Simulation summary

formula, space group, case, method, remark, result, experiment
W2InGaO8, Imm2, at 6 GPa, r²SCAN-L, -, theoretical band gap 0.0 eV, -
Hg2BC2, "I4/mmm, no. 139", -, HSE06, -, theoretical band gap 0.0 eV, -
WMnAl, "I4mm, no. 107", -, PBEsol, without LO-TO splitting, highest zone-center phonon 357 cm-1, -
Pt2IBr3, "P1, no. 1", (001) in-plane biaxial strain of -1%, r²SCAN, -, volume 30 Å³/atom, -
ZnMoN2, P63/mmc, -, HSE12s, -, theoretical smallest direct gap 2.395 eV, -
In4AlGaN6, "Pm, no. 6", "ε_[100] = -1%, uniaxial", HSE06, without LO-TO splitting, highest zone-center phonon 694 cm-1, -
MgCd4S2Se3, "Imm2, no. 44", (001) in-plane biaxial strain of -1.5%, r²SCAN, -, static dielectric constant 9, -
CdHg2ZnS4, "Cm, no. 8", -, GW (G₀W₀@HSE06), -, theoretical band gap 1.5 eV, -
SiO2 (silicon dioxide), "P6322, no. 182", under +3.38% shear between [11-20] and [1-100], r²SCAN+D4, without LO-TO splitting, highest zone-center phonon 1249 cm-1, "unstrained SiO2 (rutile (stishovite), P42/mnm): highest zone-centre phonon = 967 cm⁻¹ (Raman scattering)"
Ag2GeTe2O, Cmc21, -, HSE06, -, electron effective mass 0.21 m_e, -
Be2Zn3Se4Te, "R3m, no. 160", -, HLE17, -, electron effective mass 0.21 m_e, -
Sr2Ca2Ru4SiGe3, I4mm, +0.8% biaxial strain in the (001) plane, r²SCAN, -, strain normal to the (001) plane -0.982 %, -